Task: estimate the HSE06 result for the (110) face of tetragonal Ta4WRu (P4/mmm, no. 123) (4.5 Å slab).
Answer: vacuum work function 4.53 eV

Q: What does PBEsol give for tetragonal Fe4PdPtB4 (P4/m, no. 83)?
A: The atomic volume is 9.4 A^3/atom.

Q: What does PBEsol give for the (100) face of tetragonal WRu3 (I4/mmm, no. 139) (9.5 Å slab)?
A: The γ_surf is 3.46 J/m².

When TiS2 (P-3m1) is measured, the formation enthalpy is -407.1 kJ/mol, or -1.406 eV/atom (hexagonal, 298 K).
Task: estimate the rev-vdW-DF2 result for 1T-titanium disulfide.
Answer: formation energy -1.47 eV atom⁻¹

Q: What does r2SCAN give for monoclinic Ba3Zn4Ge2 (C2/m, no. 12)?
A: The DOS within ~0.2 eV of E_F is 0.545 states/eV per atom.

Measurements on undoped CdSnO3 (Pnma) find an optical gap of 3.0 eV (at an unstated temperature).
Q: What does HSE06 give for Se on the O site (3-fold site) in perovskite cadmium metastannate (dopant: Se, 8.33%)?
A: The calculated maximum gap around the Fermi energy is 1.445 eV and the calculated highest occupied to lowest unoccupied eigenvalue gap is 1.445 eV.

Task: estimate the r2SCAN result for Cd on the In site (site 2 of 2) in rhombohedral ordered Sc0.25In0.5Ga0.25N (R3m, no. 160) (1/8 substitution).
Answer: a 3.200 Å, cell parameter along the c axis 31.20 Å, average bond length at the dopant site (6 nearest neighbors) 2.361 Å and relative variation of the volume per atom 0.332 %

Q: What does BEEF-vdW give for the (11-20) face of rhombohedral ordered Y2AgIn0.5Ga0.5 (R-3m, no. 166) (12.8 Å slab) (remark: doubtful: it includes the strain energy of another functional's geometry)?
A: The γ_surf is 1.03 J/m².